Compound & Symmetry & System & Method & Mean atomic volume [A^3/atom] & experiment \\
\hline
tetragonal ordered Mg0.5Zn0.5SiSb2 & I-4, #82 & - & r2SCAN meta-GGA & 29 & - \\
CdSiBi2 & I-42d & -2% uniaxial strain along [100] & DFT-LDA & 32 & - \\
Zr2VGa3 & R-3m & - & HSE06 hybrid DFT & 17 & - \\
SnSiGe2 & P3m1 & - & PET-OMat-S (machine-learned potential) & 26 & - \\
NaBiHf2O6 & Imm2 & +1% uniaxial strain along [001] & MACE-MPA-0 (machine-learned potential) & 14 & - \\
tetragonal MgRu2Al3 & P4/mmm, #123 & - & MACE-MPA-0 (machine-learned potential) & 15 & - \\
Ge3Pb6C & R3m & - & r2SCAN meta-GGA & 31 & - \\
hexagonal YAuP & P-6m2, #187 & - & DFT (PBEsol) & 19 & - \\
orthorhombic TiMo2B4 & Immm, #71 & - & DFT-LDA & 9 & - \\
Al4NPSbAs & I-4 & - & r2SCAN meta-GGA & 20 & - \\
AlB2-type TiB2 & P6/mmm & +2.4% biaxial strain in the (10-10) plane & AM05 & 9 & unstrained TiB2 (P6/mmm): volume = 8.59 Å³/atom (diffraction) \\
rhombohedral NaSc2BiO6 & R3, #146 & at 8 GPa & optPBE-vdW & 12 & - \\
monoclinic BeIn2SnAs2P2 & C2, #5 & at 1 GPa & r2SCAN meta-GGA & 24 & - \\
Ti4SiSn & C2/m & - & r2SCAN meta-GGA & 17 & - \\
triclinic BaBO3 & P1, #1 & - & MACE-MPA-0 (machine-learned potential) & 17 & - \\
rhombohedral GeP (germanium phosphide) & R-3m, #166 & - & DFT-LDA & 21 & GeP (C2/m): volume = 20.75 Å³/atom (90 K, diffraction) \\